Simulation summary

PBE0@PBE run on ZrGe3O8 (P2/m) finished: calculated energy band gap = 4.00 eV
GGA-PBE run on VN(11-20) surface (P63/mmc), 4.1 Å thin film finished: mean distance to the closest neighbouring atom = 1.935 Å, z_max − z_min of the slab's atomic positions = 2.708 Å, separation of the closest pair of atoms = 1.882 Å
GLLB-SC run on PtPdSe2S2 (Pc), two-dimensional crystal, 1L finished: electron band mass = 1.00 m₀
GGA-PBE run on FeNi6 (C2/m) finished: a = 8.283 Å, lattice parameter b = 2.493 Å, unit cell dimension c = 7.491 Å, ρ_calc = 8.802 g cm⁻³, mean distance to the closest neighbouring atom = 2.487 Å, conventional-cell β = 95.75 degrees
r2SCAN+rVV10+SOC run on MnP-type PdSi(001) surface (Pnma), 9.1 Å thin film finished: calculated energy band gap = 0.00 eV; vs observed: bulk PdSi (B31, Pnma): band gap = 0 eV (a metal, no gap)
DFT-LDA run on InGaSe2 (Pm), two-dimensional crystal, 2-layer finished: electron affinity χ = 4.69 eV
RPBE run on Ni2GeSi (P21/m) finished: average DOS within approximately ±0.2 eV of the Fermi level = 0.289 states/eV per atom
SevenNet-0+D3(BJ) (machine-learned potential) run on HfSiO4(100) surface (I-4m2), 7.5 Å thin film finished: E_surf = 0.84 J/m²
GGA-PBE run on FeB-type LaSi finished: calculated energy band gap = 0.00 eV; vs observed: band gap = 0 eV (metallic, no gap)
GGA-PBEsol run on C, substitutional P atom in a sheet, 1 in every 32 substituted finished: a = 2.474 Å, distance between the outermost atomic planes = 1.270 Å, average bond length at the dopant site (3 nearest neighbors) = 1.756 Å, relative variation of the area per atom = 1.042 %
r2SCAN+rVV10 run on W3MoS4Te4 (Pm), neutral S vacancy defect (site 1 of 4), 24-atom supercell finished: average DOS within approximately ±0.4 eV of the Fermi level = 0.286 states/eV per atom
GGA-PBE run on HfSnO4 (P21/c), (010) surface, 4.8 Å film finished: electron affinity χ = 5.31 eV
r2SCAN+rVV10 run on NbMoS4 (Cm), As dopant on a S site (site 1 of 4), 1 in every 24 substituted finished: substitution energy E_sub = 2.12 eV
PBE0@PBE run on SnSiC2 (P3m1), (11-20) surface, 6.7 Å film finished: calculated energy band gap = 2.14 eV
r2SCAN+rVV10 run on Sc4In3N7 (C2/m), neutral In vacancy (site 2 of 2), 28-atom cell (remark: doubtful: the moment doesn't fit the electron count, so bands are partly filled on this k-mesh) finished: M_tot per cell = 2.84 Bohr magnetons, highest spin magnetic moment among all atomic sites = 0.330 Bohr magnetons
PET-OMat-S (machine-learned potential) run on AuCoAs2 (P-3m1) finished: volume = 17.0 Å3/atom
HSE run on In2AsSb(11-20) surface (P3m1), 6.8 Å thin film finished: calculated E_g (direct) = 1.576 eV; vs observed: InAs0.50Sb0.50 (alloy, zinc blende, F-43m): band gap = 0.11 eV (film, 5 K, magneto-infrared transmission)
GGA-PBE run on WPb2(11-20) surface (P6222), 10.2 Å thin film finished: WF = 3.83 eV
GGA-PBE run on TiIn3O6 (R3) finished: ρ_calc = 6.374 g cm⁻³, mean distance to the closest neighbouring atom = 2.075 Å, a = 5.507 Å, unit cell dimension c = 14.53 Å, In–neighbour distance averaged over the 6 closest atoms = 2.253 Å, Ti–neighbour distance averaged over the 6 closest atoms = 2.048 Å
DFT-LDA run on ZrP2 (Pnma) (remark: doubtful: it includes the strain energy of another functional's geometry) finished: formation energy per atom = -1.14 eV atom⁻¹
PET-MAD-S 1.6 (machine-learned potential) run on MgV2O6(010) surface (C2/m), 3.5 Å thin film finished: E_surf = 0.40 J/m²
DFT-LDA run on SnSb2Te4 (R-3m), two-dimensional crystal, 2-layer finished: VBM depth below vacuum = 4.84 eV
DFT-LDA run on HfSSe (P3m1), neutral interstitial Se, in-plane strain: +1.5% biaxial, plane: (0001), cell size: 27 atoms, μ_i = μ_i(pure element) (remark: doubtful: it includes the strain energy of another functional's geometry) finished: ΔE_f = 1.57 eV
PBE+D3(BJ) run on Cu3BiSe2O8Cl francisite, neutral Cu vacancy defect (site 1 of 2), 30-atom supercell (remark: doubtful: the moment doesn't fit the electron count, so bands are partly filled on this k-mesh) finished: M_tot per cell = 1.644 Bohr magnetons, highest spin magnetic moment among all atomic sites = 0.391 Bohr magnetons